rhombohedral In₃GaPSb₃ (space group R3m, #160) by OFR2 → theoretical E_gap 0.00 eV
trigonal VTe₂ (space group P-3m1, #164), +2.4% shear strain between [1-100] and [0001] by rVV10 (remark: without LO-TO splitting) → highest-frequency Γ mode without LO–TO splitting 248 cm^-1
tetragonal ZrSnO₄ (space group I-4m2, #119) by DFT (PBEsol) → ΔHf -2.57 eV/atom
Co2N (space group Pnnm) by r2SCAN meta-GGA → unit-cell parameter a 4.202 Å, lattice constant b 4.554 Å, c 2.788 Å, theoretical density 8.209 g/cm³, average distance from each atom to its closest neighbor 1.861 Å; vs experiment: a = 4.344, b = 4.606, c = 2.853 Å (diffraction, on the paper's own axes), density 7.66 g/cm³ (X-ray density)
cubic MnFe₇ (space group Fm-3m, #225) by MEAM (force field) → volume per atom 11.8 Å³ per atom
CsAgPbF6 (space group P312) by r2SCAN meta-GGA → lowest zone-centre optic mode frequency (negative when imaginary) 25.95 cm^-1, mean high-frequency relative permittivity 2.163, long-wavelength refractive index n∞ averaged over polarisation directions 1.471
triclinic Zn₃As₂O₈ (space group P-1, #2) by r2SCAN+rVV10 → electron effective mass 0.33 m0
monoclinic K₂H₂Te (space group C2/c, #15) by r2SCAN meta-GGA → ΔHf -0.74 eV/atom
tetragonal AuCu₂SbS₄ (space group I-42m, #121), +2% uniaxial strain along [001] by PET-MAD-S 1.6 (machine-learned potential) → volume per atom 20.7 Å³ per atom
tetragonal Ta₅V (space group P4/mmm, #123) by OFR2 → electronic density of states near the Fermi level (within about 0.2 eV) 1.463 states/eV per atom
rhombohedral S (space group R-3, #148), at 1 GPa by HSE06+BSE → Eb^exc of the direct-exciton ground state 0.667 eV, n_BSE(589 nm) 2.536; vs experiment: S (Fddd) at ambient pressure: refractive index 2.038 (native sulphur)
VS2 (space group R3m) by rVV10 → volume per atom 17.8 Å³ per atom
trigonal Na₂PdC₂ (space group P-3m1, #164), -1.2% uniaxial strain along [0001] by r2SCAN meta-GGA → theoretical minimum direct band gap 0.983 eV; vs experiment: unstrained Na2PdC2 (P-3m1): smallest direct gap 2.09 eV (powder, diffuse reflectance)
triclinic MgSc₂SeSTe₂ (space group P1, #1) by DFT (PBEsol) → direction-averaged hole mass mh (harmonic mean) 1.536 m0, shear modulus (VRH average) 6.85 GPa, aggregate Young's modulus Y (VRH) 18.48 GPa, Poisson's ratio (Voigt–Reuss–Hill average) 0.349, vL (polycrystal) 2.837 km/s
tetragonal BaSrSn₂N₄ (space group I-4, #82) by DFT (PBEsol) (remark: doubtful) → static εr 17.1
titanite-type CaGe₂O₅ (space group C2/c, #15) by DFT (PBEsol) → volume per atom 11.4 Å³ per atom; vs experiment: CaGe2O5 (P1): volume 11.28 Å³/atom (diffraction)
tetragonal CaWS₄ (space group I4₁/a, #88) by HSE06 hybrid DFT → theoretical E_gap 1.70 eV
CuPt-ordered InGaP2 (space group R3m), +2% biaxial strain in the (10-10) plane by PET-OMat-S+D3(BJ) (machine-learned potential) → volume per atom 23.4 Å³ per atom
tetragonal PtAl₄Sn (space group P4/mmm, #123) by DFT (PBEsol) → lowest zone-centre optic mode frequency (negative when imaginary) 79.22 cm^-1
hexagonal PdAl₂ (space group P-62m, #189) by DFT-LDA → volume per atom 14.6 Å³ per atom
GaAl3PSb3 (space group Pm) by HSE06 hybrid DFT → theoretical minimum direct band gap 1.231 eV
orthorhombic TaPtAl (space group Imma, #74) by PET-OMat-S (machine-learned potential) → lowest zone-centre optic mode frequency (negative when imaginary) 55.12 cm^-1
GaAl2N3 (space group Imm2) by r2SCAN meta-GGA → unit-cell parameter a 3.122 Å, lattice constant b 9.364 Å, c 4.409 Å, theoretical density 4.270 g/cm³, average distance from each atom to its closest neighbor 1.896 Å, smallest first-neighbour distance of nitrogen 1.884 Å
rhombohedral GaN (space group R3m, #160) by CAM-B3LYP → theoretical E_gap 6.15 eV; vs experiment: GaN (phase not stated): band gap 3.5 eV (1.6 K)
hexagonal Zr₂N₂Te (space group P6₃/mmc, #194), at 15 GPa by r2SCAN meta-GGA (remark: without LO-TO splitting) → highest-frequency Γ mode without LO–TO splitting 639 cm^-1
tetragonal Rh₃Sn (space group I4/mmm, #139) by HSE06 hybrid DFT → electronic density of states near the Fermi level (within about 0.2 eV) 0.773 states/eV per atom, average Fermi velocity 3.374 10⁵ m/s
B2Cl3I3 (space group P-6), at 1 GPa by DD-PBE0 → theoretical minimum direct band gap 4.929 eV
tetragonal TaTi₅C₃N₃ (space group P4mm, #99) by r2SCAN meta-GGA → theoretical density 6.889 g/cm³, average distance from each atom to its closest neighbor 2.126 Å, unit-cell parameter a 3.049 Å, c 12.92 Å, average distance from the Ta site to its 6 nearest neighbors 2.167 Å
Sn2Ge3Se2Te3 (space group R3m) by r2SCAN meta-GGA → volume per atom 28.1 Å³ per atom
monoclinic Ca₂ZrSnN₄ (space group P2/m, #10) by HSE12s → theoretical E_gap 2.34 eV
orthorhombic In₄AsBi₃ (space group Pmm2, #25) by r2SCAN meta-GGA → highest zone-center phonon frequency of the computed cell 193.8 cm^-1
tetragonal HfZrIn (space group P4/nmm, #129) by r2SCAN meta-GGA → electronic density of states near the Fermi level (within about 0.2 eV) 0.828 states/eV per atom